Simulation summary

Formula	Symmetry	Case	Theory	Result	observed
CuMn3N4	I4/mmm	-	DFT-r2SCAN	cell volume per atom 9.1 Å^3/atom	-
TiTa4MoAs6	P-6m2	-	DFT-r2SCAN	bulk modulus B 171 GPa	-
hexagonal Hf2Ti3RhSb3	P63/mcm	-	DFT-PBEsol	theoretical density 9.65 g/cm^3; decomposition energy ΔEd (compound minus competing phases) 143 meV/atom; DOS(EF) 0.96 per eV per atom	-
FeOF	P21/m	-	r2SCAN+U+rVV10	theoretical density 4.95 g/cm^3	FeOF (rutile, P42/mnm): density = 4.53 g/cm³ (directly observed density)
monoclinic TiTaTe4	P2/m	-	r2SCAN+D4	cell volume per atom 27.9 Å^3/atom	-
PbFCl-type NdOCl	-	-	r2SCAN+rVV10	ΔHf -3.47 eV per atom	formation enthalpy = -241.7 kcal/mol (298 K)
Ca3InO4	Fm-3m	-	DFT-r2SCAN	magnetization M 0.00 μB/atom	-
tetragonal TiV3O	P4mm	-	DFT-r2SCAN	theoretical density 5.99 g/cm^3; atomisation energy per atom 5.44 eV per atom; DOS(EF) 0.826 per eV per atom	-
Tl2CaTe2	R-3m	temperature: 300	Boltzmann equation in PET-MAD, on a structure that the potential relaxed and DFT didn't	relative weight of the Wigner coherence term in κ_lat at 300 K (BTE with an ML interatomic potential) 7.90 %; four-phonon scattering rate normalized to the total rate for heat-carrying phonons at 300 K (BTE with MLP force constants) 16.6 %; cutoff MFP giving half of the total lattice thermal conductivity at 300 K by the BTE with a machine-learned force field 10.0 nm; phonon thermal conductivity along a at 300 K from the BTE with MLIP force constants 1.13 W/(m K); κph,b (300 K, MLIP + BTE) 1.13 W/(m K); lattice thermal conductivity κL in the c direction at 300 K from the phonon BTE with a machine learning interatomic potential 0.61 W/(m K)	-
trigonal NaLi2Ca3Mg3SbAs2Te3	P31m	-	DFT-r2SCAN	magnetization M 0.00 μB/atom	-
Ba2NiTeO6	P-3m1	-	r2SCAN+U	cell volume per atom 13.8 Å^3/atom	Ba2NiTeO6 (R-3m): volume = 13.87 Å³/atom (diffraction)
cubic BaLaAlTiO6	F-43m	-	DFT-r2SCAN	theoretical band-gap energy 3.26 eV	-